BaUZrO6 (space group P-31c) by r2SCAN meta-GGA → volume per atom 17.3 Å³ per atom
Sc₂NiRh (space group Fm3̄m) by r2SCAN meta-GGA → volume per atom 16.1 Å³ per atom
YBi₂NpO₈ (space group Cmmm) by r2SCAN meta-GGA → volume per atom 15.9 Å³ per atom
Cs₃PbHg₂Cl₉ (space group P3̄m1) by r²SCAN+rVV10 → volume per atom 31.2 Å³ per atom
Na₃Dy₂AcTe₆ (space group C2/m) by r²SCAN+rVV10 → volume per atom 32.7 Å³ per atom
La₆Ag₂CN (space group P2₁/c) by r2SCAN meta-GGA → volume per atom 26.8 Å³ per atom
TiAu₄ (space group Immm) by r2SCAN meta-GGA → volume per atom 17.2 Å³ per atom
Rh₃Ir₂Pt (space group P4/mmm) by r2SCAN meta-GGA → volume per atom 14.1 Å³ per atom
C₄H₈BF₄N₅ (space group P1̄) by r²SCAN+rVV10 → volume per atom 9.1 Å³ per atom [measured: volume 10.03 Å³/atom (296 K, diffraction)]
CaICl₂ (space group P1̄) by r²SCAN+rVV10 → volume per atom 34.2 Å³ per atom
La₂RhIr₃Sn₄ (space group P4̄m2) by r2SCAN meta-GGA → volume per atom 21.9 Å³ per atom
Ti5BSb3 (space group P63/mcm) by r2SCAN meta-GGA → volume per atom 16.8 Å³ per atom
MgZr₂F₁₀ (space group C2/c) by r2SCAN meta-GGA → volume per atom 13.2 Å³ per atom
CsNCl (space group P2₁/c) by r²SCAN+rVV10 → volume per atom 38.4 Å³ per atom
MgUF₅ (space group C2/c) by r²SCAN+U → volume per atom 15.8 Å³ per atom
Na₃Mn₂US₆ (space group C2/m) by r2SCAN meta-GGA → volume per atom 20.4 Å³ per atom